First-principles data

Within LDA, In2GeSiO7 (Cm) is found to have a formation energy from the elements of -2.22 eV per atom.

ordered Zr0.5Ti0.5N (C2/m) (C2/m ordering) was studied in r²SCAN, where its formation energy from the elements equals -1.93 eV per atom.

Within WC, ZrS2 (Pca21) (remark: doubtful: it includes the strain energy of another functional's geometry) is found to have a formation energy from the elements of -1.54 eV per atom. In the lab, ZrS2 (P-3m1) shows a formation enthalpy of -135.3 kcal/mol, or -1.956 eV/atom (298 K).

YScAl2O6 (I-42m) was studied in GGA-PBEsol, where its formation energy from the elements equals -3.28 eV per atom.

NaCl-type SnP was studied in GGA-PBEsol, where its formation energy from the elements equals -0.09 eV per atom.

Within rev-vdW-DF2, Sn2Ge2SSe7 (Cm) is found to have a formation energy from the elements of -0.23 eV per atom.

ordered Hf0.5Zr0.5N (P-3m1) was studied in GGA-PBE (remark: doubtful: it includes the strain energy of another functional's geometry), where its formation energy from the elements equals -1.92 eV per atom.

Within PET-MAD-S 1.6 (machine-learned potential), Ga3AlAs3Sb (Pmm2) is found to have a formation energy from the elements of -0.42 eV per atom.

Within rSCAN, Sc2Ga2SiO8 (C2/m) (remark: doubtful: it includes the strain energy of another functional's geometry) is found to have a formation energy from the elements of -2.93 eV per atom.

Ta3NbC4 (I4/mmm) was studied in BLYP (remark: doubtful: it includes the strain energy of another functional's geometry), where its formation energy from the elements equals -0.61 eV per atom.

GePb3C6 (Cm) was studied in RPBE (remark: doubtful: it includes the strain energy of another functional's geometry), where its formation energy from the elements equals 0.96 eV per atom.

Within r²SCAN, Sn4Ta4C5Ge3 (P3m1) (remark: doubtful: it includes the strain energy of another functional's geometry) is found to have a formation energy from the elements of 0.40 eV per atom.

Within revPBE, WReS3Se (P3m1) (remark: doubtful: it includes the strain energy of another functional's geometry) is found to have a formation energy from the elements of -0.37 eV per atom.

AlB3N2P2 (Cm) was studied in LDA (remark: doubtful: it includes the strain energy of another functional's geometry), where its formation energy from the elements equals -0.59 eV per atom.

Within LDA, MnCo2Al (I4/mmm) (remark: doubtful: it includes the strain energy of another functional's geometry) is found to have a formation energy from the elements of -0.27 eV per atom. Experimentally, MnCo2Al (alloy, Pm-3m) has a formation enthalpy of -110.4 kJ/mol, or -0.2861 eV/atom (298 K, high-temperature direct synthesis calorimetry).

PbGe7 (P3m1) was studied in SCAN, where its formation energy from the elements equals 0.11 eV per atom.

Within vdW-DF-cx, Au2V3S6Te (P-62m) is found to have a formation energy from the elements of -0.87 eV per atom.

ordered W0.5Mo0.5 (Cmmm) was studied in GGA-PBE, where its formation energy from the elements equals 0.00 eV per atom.

Within LAK, MoCrC2 (P63/mmc) (remark: doubtful: it includes the strain energy of another functional's geometry) is found to have a formation energy from the elements of 0.27 eV per atom.

K3Sb2Cl9 (P321) was studied in LDA, where its formation energy from the elements equals -1.52 eV per atom.

Within PET-MAD-S 1.6 (machine-learned potential), TlBi (Pm-3m) is found to have a formation energy from the elements of 0.11 eV per atom.

MoVC2 (P-3m1) was studied in LAK, where its formation energy from the elements equals -0.08 eV per atom.

Within GGA-PBE, ordered PdIrGe0.5Si0.5 (P-6m2) is found to have a formation energy from the elements of -0.16 eV per atom.

Ni3Sn2Bi2 (Cm) was studied in MACE-MPA-0 (machine-learned potential), where its formation energy from the elements equals -0.09 eV per atom.

ordered In0.4Sc0.6N (Immm) was studied in GGA-PBEsol, where its formation energy from the elements equals -1.16 eV per atom.

Within PET-OMat-S+D3(BJ) (machine-learned potential), ordered GaP0.8As0.2 (I-4) is found to have a formation energy from the elements of -0.38 eV per atom.

CdGeNSb (P3m1) was studied in LDA (remark: doubtful: it includes the strain energy of another functional's geometry), where its formation energy from the elements equals 0.24 eV per atom.

GeSiN2O (P1) (P1 configuration, 52% heteroatomic pairs) was studied in MS2 (remark: doubtful: it includes the strain energy of another functional's geometry), where its formation energy from the elements equals -1.10 eV per atom.

NiTa2O6 (P42/mnm) was studied in GGA-PBEsol, where its formation energy from the elements equals -2.43 eV per atom.

Within LDA, SnHgSe2 (P-6m2) (remark: doubtful: it includes the strain energy of another functional's geometry) is found to have a formation energy from the elements of -0.05 eV per atom.

Within PBE+U, K2Mn2Si2O7 (P-31m) is found to have a formation energy from the elements of -2.62 eV per atom.

YAl2P (P6222) was studied in PET-OMat-S (machine-learned potential), where its formation energy from the elements equals -0.33 eV per atom.